Simulation summary

* W2SO9 (space group Cmmm): DFT-PBE unit cell dimension a 7.288 angstrom, length of lattice vector b 11.71 angstrom, c lattice constant 3.769 angstrom, mass density 5.613 g/cc, mean NN distance 1.779 angstrom, distance from oxygen to the closest atom in its first coordination shell 1.618 angstrom
* MgCuPBr (space group P4/mmm): PBE+D3 enthalpy of formation -0.3 eV per atom
* BaEuAl8 (space group Cmmm): MACE-MPA-0 (machine-learned potential) volume per atom 22 Å³/atom
* YBaCuFeO5 (space group P4mm), -0.5% biaxial strain in the (001) plane: PET-OMat-S (machine-learned potential) E(ε) − E(0) 0.581 meV per atom, ⟨σ∥⟩ (tension positive) -1.382 GPa
* potassium sodium indium arsenide (K2NaInAs2) (space group Ibam): r2SCAN+D3(BJ) volume per atom 28 Å³/atom [measured: volume = 29.26 Å³/atom (diffraction)]
* silver selenide (AgSe3) (space group P4/mmm): PET-OMAD-S (machine-learned potential) C44 1.22 GPa, Poisson's ratio (Voigt–Reuss–Hill average) 0.391
* ordered In0.4Ga0.6As (space group R3m), +1.5% biaxial strain in the (0001) plane, other dimensions held: DFT-PBEsol E(ε) − E(0) 5.015 meV per atom, ⟨σ∥⟩ (tension positive) 2.082 GPa
* Ga4AlAsSb4 (space group Cm): PW91 (remark: doubtful: it includes the strain energy of another functional's geometry) enthalpy of formation -0.2 eV per atom
* β-tellurium trioxide: DFT-PBEsol lowest Γ-point phonon frequency excluding acoustic modes (imaginary reported as negative) 199.7 cm-1
* double perovskite La2CrFeO6 (space group R-3), -2% uniaxial strain along [0001]: DFT-PBE (remark: not the ground state) theoretical band gap Eg 0.0 eV
* Hf4S4Te3Se, atomically thin sheet, on the lattice of Ti4S4Te3Se: DFT (LDA) work function φ 4.8 eV
* potassium indium chloride (K3InCl6) (space group Fm-3m): DFT-r2SCAN (remark: doubtful) harmonic mean of the directional hole effective masses 2.182 mₑ